Simulation summary

HgGa2O4 [Fd-3m], compare: mixture | LDA | volume in LDA: 11.37 Å³ per atom | formation energy in LDA: -1.688 eV per atom
tetragonal AlAsO4 [No. 109], compare: structure | LDA | volume in LDA: 8.80 Å³ per atom | formation energy in LDA: -2.343 eV per atom; vs expt.: AlAsO4 (P3121): volume 13.68 Å³/atom (diffraction), formation enthalpy -1431.1 kJ/mol (298.15 K)
In5Pb2Te2 [P4/nmm], compare: mixture | LDA | volume in LDA: 28.40 Å³ per atom | formation energy in LDA: -0.126 eV per atom
monoclinic Ag6Al4Ge2O12Sr [No. 12], compare: mixture | LDA | volume in LDA: 11.94 Å³ per atom | formation energy in LDA: -2.155 eV per atom